Within PET-OMAD-S (machine-learned potential), ScTi3N4 (Pm-3m) is found to have a volume of 10 Å³ per atom.
Within PBEsol, Na4HF3 (Pm-3m) is found to have a volume of 13 Å³ per atom.
ordered Ga0.75Al0.25P (P3m1) was studied in PBEsol, where its volume equals 20 Å³ per atom.
Within PBEsol, TiSi2C3 (I-4m2) (+2% equibiaxial strain in (001)) is found to have a volume of 11 Å³ per atom.
HfZrTi2N4 (Cmmm) was studied in PET-OMat-S (machine-learned potential), where its volume equals 11 Å³ per atom.
Within r2SCAN, InVNAs (R3m) (remark: doubtful) is found to have a volume of 17 Å³ per atom.
Within vdW-DF, ordered GaP0.5As0.5 (R-3m) is found to have a volume of 20 Å³ per atom.
When unstrained InP (F-43m) is measured, the volume is 25.41 Å³/atom (diffraction). Within SevenNet-l3i5+D3(BJ) (machine-learned potential), ZB InP (-2.4% uniaxial strain parallel to [111]) is found to have a volume of 25 Å³ per atom.
IrRhAl2 (P4/mmm) (1 + 1 superlattice) was studied in PET-OMat-S (machine-learned potential), where its volume equals 14 Å³ per atom.
In experiments on AuSb2 (Pa-3) at ambient pressure, the volume is 24.60 Å³/atom (diffraction). pyrite-type AuSb2 (pressurized to 4 GPa) was studied in PET-OMAD-S (machine-learned potential), where its volume equals 24 Å³ per atom.
Within PBEsol, ordered Ga0.5Al0.5N (P3m1) is found to have a volume of 11 Å³ per atom.
Experimentally, ScPd2Sn (Fm-3m) has a volume of 17.19 Å³/atom (diffraction). full-Heusler ScPd2Sn was studied in vdW-DF2, where its volume equals 20 Å³ per atom.
When ZrMo2 (Fd-3m) at ambient pressure is measured, the volume is 17.92 Å³/atom (diffraction). C15 ZrMo2 (Fd-3m) (pressurized to 10 GPa) was studied in vdW-DF-C09, where its volume equals 17 Å³ per atom.
When CuLaO2 (R-3m) is measured, the volume is 18.10 Å³/atom (diffraction). Within vdW-DF-cx, delafossite CuLaO2 (R-3m) is found to have a volume of 18 Å³ per atom.
When BaAlGeH (P3m1) at ambient pressure is measured, the volume is 21.32 Å³/atom (300 K, diffraction). BaAlGeH (P3m1) (pressurized to 8 GPa) was studied in PBE+D3(BJ), where its volume equals 18 Å³ per atom.
half-Heusler TiPdSn was studied in LDA, where its volume equals 19 Å³ per atom.
TiNiGe half-Heusler was studied in PBE, where its volume equals 15 Å³ per atom.
As measured, LaMg3 (Fm-3m) has a volume of 26.16 Å³/atom (diffraction). D03 LaMg3 was studied in r2SCAN, where its volume equals 26 Å³ per atom.
Within PBEsol, Ga3NP2 (Imm2) is found to have a volume of 17 Å³ per atom.
Experimentally, Na2Te (Fm-3m) at ambient pressure has a volume of 32.42 Å³/atom (diffraction). Within PET-OMAD-S (machine-learned potential), Na2Te (Fm-3m) (pressurized to 6 GPa) is found to have a volume of 26 Å³ per atom.
Within PW91, RhAl3 (Pm-3m) is found to have a volume of 15 Å³ per atom.
In the lab, MgAg (Pm-3m) shows a volume of 17.64 Å³/atom (diffraction). B2 MgAg (Pm-3m) was studied in PBEsol, where its volume equals 18 Å³ per atom.
Within LDA, CaRh2P2 (I4/mmm) is found to have a volume of 15 Å³ per atom.
ordered Ge0.25Si0.75 (P3m1) (-0.8% equibiaxial strain in (0001)) was studied in AM05, where its volume equals 20 Å³ per atom.
Within MACE-MPA-0 (machine-learned potential), 2H-Si0.5Ge0.5 is found to have a volume of 22 Å³ per atom.
Within PET-OMAD-S (machine-learned potential), ordered CdSe0.5Te0.5 (P-4m2) is found to have a volume of 31 Å³ per atom.
Experimentally, CdS (F-43m) has a volume of 24.81 Å³/atom (diffraction). zinc-blende CdS was studied in PBEsol, where its volume equals 25 Å³ per atom.
Within PBE+D3(BJ), InGa2P3 (I-4m2) is found to have a volume of 22 Å³ per atom.
Experimentally, ZrC (Fm-3m) at ambient pressure has a volume of 12.98 Å³/atom (298 K, diffraction). Within PBEsol, rock-salt ZrC (pressurized to 1.5 GPa) is found to have a volume of 13 Å³ per atom.
Within PET-OMAD-S (machine-learned potential), B3PAsSb (Imm2) is found to have a volume of 14 Å³ per atom.
Experiment gives LaS (Fm-3m) a volume of 25.08 Å³/atom (diffraction). Within PET-OMAD-S (machine-learned potential), NaCl-type LaS is found to have a volume of 25 Å³ per atom.
As measured, unstrained BaSe (Fm-3m) has a volume of 35.94 Å³/atom (diffraction). Within PBEsol, NaCl-type BaSe (-1% equibiaxial strain in (001)) is found to have a volume of 35 Å³ per atom.